Rb2LiAsO4 (Cmc21): calculated and measured properties

Volume. Calculations give 17.66 Å³/atom with GGA-PBE, 16.73 Å³/atom with r²SCAN and 16.47 Å³/atom with the RPA on the volume (on r2SCAN's orbitals). Experiment gives 16.88 Å³/atom (diffraction).